Crystal; Symmetry; Case; Method; Remark; Result; experiment
Ti4GaAlN2; P-6m2; -; PET-OMat-S (machine-learned potential); -; "VRH shear modulus G 104.6 GPa; E_Hill 253.4 GPa; C11 270.6 GPa; C12 70.76 GPa; C13 88.90 GPa; C33 276.7 GPa"; -
NbCoCu4; F-43m; +1.5% biaxial strain in the (001) plane; hybrid DFT (HSE06); doubtful: the average over energy may be far from the value at the Fermi level itself, and can even change the other way; density of states within about 0.2 eV of the Fermi energy 0.156 states/eV per atom; -
Ni3N2; R-3c, no. 167; keeping the Cr3N2 lattice; DFT-PBEsol; -; calculated energy band gap 0.00 eV; -
Li4MnVP3O12; P1, no. 1; -; DFT (r2SCAN); -; ΔH_f -2.49 eV atom⁻¹; -
BaSrPdAg3Ga4; I212121, no. 24; uniaxially strained by +4.5% along [001]; DFT-PBEsol; -; volume per atom 21.5 Å³/atom; -
Sc5AgS8; F-43m, no. 216; under biaxial strain of -0.5% in the (111) plane; SevenNet-l3i5 (machine-learned potential); -; "ΔE vs. the undeformed cell 0.361 meV atom⁻¹; avg. in-plane stress (+ = tension) -0.524 GPa"; -
ZnCdSe4; P21/c; -; DFT (r2SCAN); -; ΔH_f -0.44 eV atom⁻¹; -
Ta3O8; Pmma; +1.5% uniaxial strain along [010]; DFT (r2SCAN); -; "a-axis length 16.83 Å; b lattice parameter 3.942 Å; c 9.019 Å; ρ 7.449 g/cm^3; average nearest-neighbor distance ⟨d_NN⟩ 1.957 Å; distance from oxygen to the closest atom in its first coordination shell 1.892 Å"; Ta3O8 (Pmma): a = 16.702, b = 3.84, c = 8.929 Å (diffraction, on the paper's own axes)
Cu3Al; Pm-3m, no. 221; keeping the Ni3Al lattice; DFT (r2SCAN); -; incompressibility 236 GPa; -
Co3PtNi2; I41/amd; -; PET-OMat-S (machine-learned potential); -; wavenumber of the lowest-lying optical phonon at the Brillouin zone centre (negative if imaginary) 84.07 1/cm; -
Ni4In; Imma, no. 74; -; r2SCAN+rVV10; -; volume per atom 12.2 Å³/atom; -
L12 Ni3Fe; Pm-3m; -; PBEsol+SOC; -; magnetic moment per atom 1.18 Bohr magnetons per atom; saturation moment per atom = 1.2 μB (Cu3Au type, 0 K, ordered state)
RuMn2Al3; P4/mmm; -; DFT-PBEsol; -; "a-axis length 2.933 Å; c 8.942 Å; ρ 6.302 g/cm^3; average nearest-neighbor distance ⟨d_NN⟩ 2.537 Å"; -
Ba2CaNb3O9; P-3m1, no. 164; -; MACE-MPA-0 (machine-learned potential); -; incompressibility 165 GPa; -
NiPt3Te4; Fmmm, no. 69; -; SevenNet-l3i5 (machine-learned potential); without LO-TO splitting; top zone-centre optical mode 227 1/cm; -
Ti3Pd2PtIn3; P-62m; +3.6% uniaxial strain along [0001]; HISS; -; magnetic moment per atom 0.41 Bohr magnetons per atom; -